Simulation summary

beta-YAl3 (R-3m), (01-12) slab / PBEsol / surface energy: 1.34 J/m2
MgCN2 (R-3m) / HSE06 / theoretical least direct gap: 5.96 eV
Zr3TiN4 (R-3m), (01-18) slab / r2SCAN (remark: on (01−18), O next to Zr, H to N and Zr) / barrier to splitting adsorbed H2O in r2SCAN: 0.16 eV / transition-state energy for splitting H2O in r2SCAN: -0.549 eV
fcc Cu / r2SCAN / volume: 11.4 Å³/atom [experimental value: volume = 11.81 Å³/atom (diffraction)]
NbCoRu (Imma), (1 0 0) slab / r2SCAN / surface energy: 2.43 J/m2
δ-LiAlO2 / G0W0@r²SCAN, before the exciton / theoretical band gap by G0W0, before the exciton: 9.74 eV
YGaN2 (Pna21) / DD-r²SCANH with spin-orbit coupling / theoretical band gap: 4.01 eV
MgZn4Se5 (I-4) / r²SCAN+U, scaled to measurement / energy of Mn²⁺'s emission from r2SCAN+U: 2.24 eV
Ti3GeO8 (Immm) / HSE06 / formation energy: -2.79 eV/atom
K2GeAs2 (Ibam), (0 1 0) slab / RPBE (remark: relaxed again to a volume 12% larger than its try's) / adsorption energy of O by RPBE: 0.43 eV / adsorption energy of CO by RPBE: -0.13 eV / adsorption energy of O less that of CO by RPBE: 0.56 eV
PrTaO4 (P21/c) / HSE06 (remark: 4f levels left out) / theoretical least direct gap: 5.29 eV
Rb2USi4O12 (P-1) / r²SCAN+rVV10 / volume: 15.2 Å³/atom [experimental value: volume = 15.75 Å³/atom (293 K, diffraction)]
Ca3PdSb2 (Pnma) / derived from HSE06, and from the study of doping limits (r²SCAN+rVV10, against HSE06's band edges) / span between the two doping limits: 2.02 eV
Sr2Pt3Ga5 (Ibam) / r2SCAN / magnetic moment: 0.00 μB/atom
Zr2TcIn (P4/mmm), (0 0 1) slab / RPBE / adsorption energy of N by RPBE: -2.28 eV
TiW3 (Immm) / r2SCAN / adsorption energy of H2O by r2SCAN: -0.70 eV / adsorption energy of NH3 by r2SCAN: -1.04 eV / adsorption energy of H2O less that of NH3 by r2SCAN: 0.341 eV
monoclinic perovskite BiScO3 / HSE06 / theoretical least direct gap: 4.05 eV / theoretical band gap with spin-orbit coupling: 3.62 eV
AgCdZnGaS4 (I-4) / r²SCAN+rVV10 / shear modulus: 22 GPa / Young's modulus: 60 GPa
TiW7 (Im-3m), O_i defect / r2SCAN / binding energy of one added O atom: 1.03 eV / volume that one added O atom takes up: 8.0 Å³ / change of the cell's net moment with one O atom added: 0.00 μB
FeIn8Ga7Sb16 (I-42m) / r²SCAN+rVV10 / magnetic moment: 0.00 μB/atom
o'-P2O5 / r²SCAN+rVV10 / volume: 11.3 Å³/atom [experimental value: volume = 11.50 Å³/atom (233 K, diffraction)]
Sc5Ga3 (I4/mcm) / r²SCAN+rVV10 / theoretical band gap: 0.00 eV
Na8Tl7Ni8InF48 (P312), (10-10) surface / r2SCAN (remark: may be polar) / surface energy: 0.76 J/m2
HgNi2Se3 (P-3m1) / r2SCAN / mean surface energy of the equilibrium shape: 0.49 J/m² / share of the equilibrium shape on its main form of face: 35 % / flatness of the equilibrium shape: 2.369 / elongation of the equilibrium shape: 1 / sphericity of the equilibrium shape: 0.83 / formation energy of a 5 nm particle: -0.254 eV per atom
Heusler Ni2HfGa / r²SCAN+rVV10 / bulk modulus: 182 GPa
PtGeSe (Pca21) / HSE06 / theoretical band gap: 0.86 eV
TaNb (Cmmm) / r2SCAN / magnetic moment: 0.00 μB/atom
TaCuAl (Amm2) / r2SCAN / surface energy of the lowest termination of the easiest face: 1.72 J/m² / work function of the lowest termination of the easiest face: 4.15 eV
Ti8Sb (R-3), (22-43) slab / r2SCAN / surface energy: 1.80 J/m2
Fe2Ir3 (R-3m), Ag as a dilute alloying solute / r2SCAN / heat of solution of Ag: 0.95 eV / heat of solution of Ag at saturation: 0.95 eV / change of volume by one atom of Ag: 4.4 Å³
BaS3 (P-421m), (1 0 0) slab / r2SCAN / semilocal ionisation energy: 5.46 eV / semilocal electron affinity: 3.67 eV
Mg3CdS4 (P-43m), Cu on Mg's site / the study of a defect (r²SCAN, along one configuration coordinate) / width of the defect's emission band at half its height, at 300 K: 0.33 eV / defect's Huang-Rhys factor: 9.7